MnZn3 (P63/mmc), +2% uniaxial strain along [1-100]
functional: DFT (PBEsol)
length of lattice vector a: 5.425 angstrom
c-axis length: 4.249 angstrom
crystal density: 7.809 g/cm³
avg. NN distance rNN: 2.617 angstrom
min. Mn–1NN distance: 2.616 angstrom
distance from manganese to the furthest atom in its first coordination sphere: 2.725 angstrom
experiment: unstrained MnZn3 (ε', Ni3Sn type, P63/mmc): a = 2.75 Å (hcp subcell, metastable quenched phase)

ordered In0.6Ga0.4As (I-4m2), -1.5% biaxial strain in (100), no Poisson relaxation
functional: optB88-vdW
strain energy: 4.871 meV atom⁻¹
average in-plane stress (σxx + σyy)/2 (tensile > 0): -1.994 GPa

HfSn2SiO8 (Cmmm), +3% biaxial strain parallel to (001)
functional: DFT (PBEsol)
electron band mass: 0.28 m₀

LiHTe (Pmc2_1)
functional: DFT (PBE)
crystal density: 3.164 g/cm³
avg. NN distance rNN: 2.069 angstrom
length of lattice vector a: 6.868 angstrom
lattice parameter b: 4.551 angstrom
c-axis length: 9.102 angstrom
average distance from the Te site to its first coordination shell: 1.680 angstrom

TlAlSe2 (I4/mcm), +1.5% biaxial strain parallel to (100)
functional: DFT-LDA
strain energy: 2.687 meV atom⁻¹
average in-plane stress (σxx + σyy)/2 (tensile > 0): 1.223 GPa

CaCu5-type GdCo5
functional: DFT (PBE)
magnetic moment: 2.34 μ_B/atom
experiment: saturation moment per atom 0.267 μB (CaCu5 type)

Fe3TeO6 (R-3)
functional: DFT (PBEsol)
remark: not the ground state
magnetic moment: 1.20 μ_B/atom

arsenic(III) selenide, ultrathin sheet, uniaxial Δa/a0 = +1.6%, with a the shortest lattice vector
functional: DFT-LDA
E_vac − E_VBM: 5.46 eV

EuIr3Ga2 (P6/mmm)
functional: PBE+U
formation enthalpy: -0.49 eV/atom

Janus SnSSe (P3m1)
functional: PBE+D3(BJ)
direction-averaged hole mass mh (harmonic mean): 0.708 m₀

Sr2HfTiO6 (Amm2), -3% biaxial strain in (001), no Poisson relaxation
functional: DFT (PBE)
strain energy: 30.60 meV atom⁻¹
average in-plane stress (σxx + σyy)/2 (tensile > 0): -12.68 GPa

SnV2S6, sheet
functional: DFT (PBE)
avg. NN distance rNN: 2.423 angstrom
thickness between the outermost atoms: 2.817 angstrom
length of lattice vector a: 6.041 angstrom
avg. NN distance at the V site (6 neighbors): 2.404 angstrom

GeBiSbTe4 (I-4m2)
functional: DFT-LDA
formation enthalpy: -0.01 eV/atom

LiPdGa2 (Fm-3m), +2.4% biaxial strain in (001), no Poisson relaxation
functional: r2SCAN meta-GGA
DOS near EF (about ±0.2 eV): 0.242 states/eV per atom
mean Fermi speed: 10.54 10⁵ m/s
strain energy: 9.487 meV atom⁻¹
average in-plane stress (σxx + σyy)/2 (tensile > 0): 4.344 GPa

Pb2Ge2SeTe3 (Pmmm)
functional: MACE-MPA-0 (machine-learned potential)
Voigt–Reuss–Hill shear modulus: 24.28 GPa
Young's modulus E in the Hill approximation: 61.72 GPa
Hill-averaged Poisson ratio: 0.271
longitudinal sound velocity vl (polycrystalline): 3.326 km s⁻¹
polycrystalline transverse sound velocity: 1.865 km s⁻¹
Debye temperature from elastic constants: 198.1 K

Li3FeP2O8 (P2_1/m)
functional: PBE+U
magnetic moment: 0.00 μ_B/atom

TiSiO4 (P2), +1.6% uniaxial strain along [010]
functional: SevenNet-l3i5+D3(BJ) (machine-learned potential)
strain energy: 0.438 meV atom⁻¹
uniaxial stress (tension positive): 0.553 GPa

fcc Ca (Fm-3m)
functional: DFT (PBE)
DOS near EF (about ±0.2 eV): 1.309 states/eV per atom
mean Fermi speed: 3.905 10⁵ m/s
Drude ħω_p (rms average over x, y and z): 4.284 eV
product of resistivity and electron mean free path, averaged over directions: 12.14 10⁻¹⁶ Ω m²

RbMg2AsSe (I-4m2)
functional: DFT (PBE)
remark: doubtful
static εr: 11.1

SnGe2SiO8 (P2/m)
functional: DFT (PBEsol)
remark: without LO-TO splitting
highest phonon wavenumber at q = 0 (without LO–TO splitting): 845 1/cm

HAlO2 (Pmmn)
functional: MACE-MPA-0+D3(BJ) (machine-learned potential)
volume: 8.4 Å³ per atom
experiment: HAlO2 (Pnma): volume 7.38 Å³/atom (diffraction)

ordered Hf0.6Ti0.4N (R-3m), uniaxial [11-20] strain of +1%
functional: DFT (PBE)
volume: 11.0 Å³ per atom

Hf3TiAl2C2 (P-3m1), -0.75% biaxial strain parallel to (0001)
functional: DFT (PBEsol)
DOS near EF (about ±0.4 eV): 0.356 states/eV per atom
strain energy: 1.968 meV atom⁻¹
average in-plane stress (σxx + σyy)/2 (tensile > 0): -2.600 GPa

PtCu3 (Pm-3m)
functional: DFT (PBEsol)
DOS near EF (about ±0.2 eV): 0.436 states/eV per atom